{"formula": "LiSrBi", "sg": "Pnma", "xc": "r2SCAN meta-GGA", "volume [Å³/atom]": 29.0}
{"formula": "FeMo(SO4)3", "sg": "Pc", "xc": "r2SCAN meta-GGA", "volume [Å³/atom]": 12.7}
{"formula": "MnVF6", "sg": "P21/c", "xc": "r2SCAN meta-GGA", "volume [Å³/atom]": 12.9}
{"formula": "ZnSiTe3", "sg": "C2/m", "xc": "vdW-DF3-opt2", "volume [Å³/atom]": 31.8}
{"formula": "GdIr2Si", "sg": "Cmcm", "xc": "r2SCAN meta-GGA", "volume [Å³/atom]": 18.0}
{"formula": "Si4As2S11", "sg": "Amm2", "xc": "r2SCAN meta-GGA", "volume [Å³/atom]": 29.8}
{"formula": "BaAg2TiSe4", "sg": "P2/c", "xc": "DFT (PBEsol)", "volume [Å³/atom]": 28.4}
{"formula": "CaCo2O4", "sg": "Fd-3m", "xc": "r2SCAN+U", "volume [Å³/atom]": 10.7}
{"formula": "Be2B2O5", "sg": "C2/c", "xc": "r2SCAN meta-GGA", "volume [Å³/atom]": 8.2}
{"formula": "BOF", "sg": "P3m1", "xc": "r2SCAN+rVV10", "volume [Å³/atom]": 7.9}
{"formula": "LiLuW2O8", "sg": "P2/c", "xc": "r2SCANh", "volume [Å³/atom]": 11.2}
{"formula": "Mg2HfBr6", "sg": "P3m1", "xc": "r2SCAN+rVV10", "volume [Å³/atom]": 25.3}
{"formula": "Ti3Fe3CoAl", "sg": "R3m", "xc": "r2SCAN meta-GGA", "volume [Å³/atom]": 12.3}
{"formula": "LaRh2Ge2", "sg": "I4/mmm", "xc": "DFT (PBE)", "volume [Å³/atom]": 19.0}
{"formula": "KMoO3", "sg": "Pm-3m", "xc": "DFT (PBE)", "volume [Å³/atom]": 12.3}
{"formula": "SrHgO2", "sg": "R-3m", "lab value": "SrHgO2 (P3221): volume 20.14 Å³/atom (diffraction)", "xc": "r2SCAN+rVV10", "volume [Å³/atom]": 19.9}